ordered Ga0.4Al0.6As0.6Sb0.4 [I-4m2] by DFT-HSE06 => volume 25.3 Å³ per atom
Hf2PtW [Cmmm] by DFT-r2SCAN => volume 18.1 Å³ per atom
RhCu2In [I-4m2] by DFT-PBEsol => volume 14.0 Å³ per atom
calcium hafnate [R-3] by r2SCAN+D3(BJ)-ATM => volume 13.4 Å³ per atom
Br6Fr2W [Fm-3m] by DFT-PBEsol => volume 33.9 Å³ per atom
ordered Mo1.5W1.5Si [R32] by DFT-PBEsol => volume 14.5 Å³ per atom
BaBiCdPSr [Cmc2_1] by DFT-PBEsol => volume 31.5 Å³ per atom
As2Ni8Sn [P-1] by MACE-MPA-0 (machine-learned potential) => volume 12.6 Å³ per atom
CuHf6Te2 [P-62m] by r2SCAN+D3(BJ)-ATM => volume 20.4 Å³ per atom
C4GdY [Cmmm] by MACE-MPA-0 (machine-learned potential) => volume 14.3 Å³ per atom
GaMnRh2 [Fm-3m] by DFT-r2SCAN => volume 13.6 Å³ per atom
F6MgPb [R-3] by DFT-HSE06 => volume 15.0 Å³ per atom [experiment: volume = 13.88 Å³/atom (diffraction)]
TiCuAgF8 [P3m1] by DFT-r2SCAN => volume 12.9 Å³ per atom
Ag3AuGeSb3 [P4/mmm] by DFT-PBEsol => volume 22.0 Å³ per atom
Au3In3Sn [R-3] by DFT-PBEsol => volume 23.5 Å³ per atom
CaScSb [I4/mmm] by DFT-r2SCAN => volume 27.7 Å³ per atom
TiPtCuAl [F-43m] by DFT-PBEsol => volume 14.1 Å³ per atom
ordered In0.2Ga0.4Al0.4Sb [Cm] by DFT-r2SCAN => volume 30.3 Å³ per atom
Mg2Pt3Si [R-3m] by SevenNet-0 (machine-learned potential) => volume 16.3 Å³ per atom
Fr2MgS2 [Ibam] by DFT-PBEsol => volume 33.8 Å³ per atom
ordered In0.5Ga0.1Al0.4P0.6Sb0.4 [Cm] by SG4 => volume 26.0 Å³ per atom
Nb8Sn [I4/mmm] by DFT-r2SCAN => volume 18.4 Å³ per atom
GaNiZr4 [P4/mcc] by r2SCAN+rVV10 => volume 19.2 Å³ per atom
CaCoO2 [Cmmm] by DFT-r2SCAN => volume 12.2 Å³ per atom